DFT results

When NiSc4N3 in #194 is calculated with r²SCAN, the volume is 13 Å3/atom.

We ran r²SCAN on PrCu2Ga3 in P6/mmm and found that its volume is 17 Å3/atom.

We ran PBE0 on MoBO3 in #167 and found that its volume is 10 Å3/atom.

When Zn2Be3Si5N10 in #33 is calculated with HSE06, the volume is 9 Å3/atom.

We ran r2SCAN+rVV10 on ZrRuIrIn in #216 and found that its volume is 17 Å3/atom.

When Na2Al4O7 in #147 is calculated with r²SCAN, the volume is 10 Å3/atom.

We ran r²SCAN on LiTlMg4Zn2O8 in #139 and found that its volume is 10 Å3/atom.

We ran PBEsol on Nb2BSe in #194 and found that its volume is 15 Å3/atom.

When TmB3O6 in Ibam is calculated with r²SCAN, the volume is 9 Å3/atom.

We ran r²SCAN on Sr3MgGe2O8 in #15 and found that its volume is 14 Å3/atom.

When BaCuAuO4 in #12 is calculated with r²SCAN, the volume is 17 Å3/atom.

We ran r²SCAN on Ca2Ir2Ge in #71 and found that its volume is 20 Å3/atom.

We ran r2SCAN+rVV10 on Cd3SeS2 in #43 and found that its volume is 26 Å3/atom.

When Pb2SnO6 in #136 is calculated with HSE06, the volume is 13 Å3/atom.

We ran r²SCAN on YMnGa in #74 and found that its volume is 20 Å3/atom.

Experimentally, CsBa2Br5 (P21/c) has a volume of 37.36 Å³/atom (diffraction). We ran HSE06 on CsBa2Br5 in Cmcm and found that its volume is 47 Å3/atom.